crystal & space group & case & functional & remark & result & expt. \\
\hline
WP2 & Cmc21 & +2.4% shear strain between [100] and [001] & PET-MAD-S 1.6 (machine-learned potential) & - & strain energy 3.959 meV atom⁻¹; τ 3.586 GPa & - \\
Ru2Cr2Ti2ZrHf & P-4m2 & - & SevenNet-l3i5 (machine-learned potential) & - & lowest q = 0 optical phonon frequency ν_opt (minus sign if imaginary) 72.74 1/cm & - \\
C5H3I2N & Fmm2 & at 1 GPa & HSE06+D3 & - & maximum first-shell I–neighbour separation r_max 2.094 Å; dilatation ΔV/V -9.393 % & - \\
C4F6 & R-3m & at 4.5 GPa & rVV10 & doubtful & conduction-band effective mass 3.20 m0 & - \\
Al2GeTe & I-42d & at 4 GPa & GW (G0W0 from PBEsol) & - & calculated Eg (direct) 1.489 eV & - \\
Ti2Mo2AgCu5 & P4mm & - & DFT-PBEsol & - & cell volume per atom 13.8 Å^3/atom & - \\
GaZn3Ni4Mn4Nb4 & P-43m & - & DFT-r2SCAN & - & formation energy per atom -0.01 eV atom⁻¹ & - \\
MoNb3Se2Te6 & P3m1 & -1.5% uniaxial deformation along [1-100] & rev-vdW-DF2 & - & calculated E_gap 0.00 eV & - \\
Mn2La2CSi2 & C2/m & - & DFT-PBEsol & - & formation energy per atom -0.57 eV atom⁻¹ & - \\
NiSi & C2 & - & SevenNet-l3i5 (machine-learned potential) & - & formation energy per atom -0.33 eV atom⁻¹ & NiSi (Pnma): formation enthalpy -89.6 kJ/mol, or -0.464 eV/atom (298 K) \\
AgErTe2 & P-421m & at 4 GPa & DFT-HSE06 & - & cell volume per atom 27.2 Å^3/atom & - \\
BaPtTeS6 & P-31m & - & MS0 & - & cell volume per atom 26.9 Å^3/atom & - \\
Al4Nb2Zr & I4/mmm & - & DFT-HSE06 & - & N(E) within ~0.2 eV of EF 0.192 states/eV per atom & - \\
ZnCd2SSe2 & Cmc21 & - & DFT-PBEsol & - & calculated Eg (direct) 0.902 eV & - \\
Au2C2N2SeS & Pm & - & DFT-PBEsol & - & mean first-shell distance at the Au site 2.000 Å & - \\
MgHfTiAg & P4mm & - & TM & - & N(E) within ~0.2 eV of EF 0.531 states/eV per atom; average vF 3.640 10⁵ m/s & - \\
Ag2BaSi & P63/mmc & - & PET-MAD-S 1.6 (machine-learned potential) & - & elastic constant C44 15.29 GPa; isotropic Poisson ratio (VRH) 0.306; isotropic aggregate VP 3.438 km s⁻¹; polycrystalline shear wave velocity 1.819 km s⁻¹; elastic Debye temperature θD 205.6 K & - \\
NiCoIr2Cr2 & Pm & - & DFT-PBEsol & - & cell volume per atom 11.8 Å^3/atom & - \\
Sc4N2Te3 & Pnma & +3% uniaxial strain along [100] & r2SCANh & - & calculated Eg (direct) 1.802 eV & - \\
VHf2S6 & R-3 & at 1 GPa & AM05+SOC & - & total magnetic moment per atom 0.11 Bohr magnetons per atom & - \\
Si7C3 & Cm & - & DFT-r2SCAN & - & formation energy per atom 0.27 eV atom⁻¹ & - \\
HgPbSe2 & C2/m & - & DFT-PBEsol & - & formation energy per atom -0.30 eV atom⁻¹ & - \\
CuSrO2 & Cmmm & - & MACE-MPA-0 (machine-learned potential) & without LO-TO splitting & top zone-centre optical mode 534 1/cm & CuSrO2 (Cmcm): highest zone-centre phonon 580 cm⁻¹ (single crystal, polarized far-infrared reflectivity fit) \\
Sc5Ge3 & P63/mcm & ε = +2.4% along [1-100], all other strain components zero & HISS & - & N(E) within ~0.4 eV of EF 0.405 states/eV per atom; strain energy 7.781 meV atom⁻¹; tension-positive uniaxial stress 5.050 GPa & - \\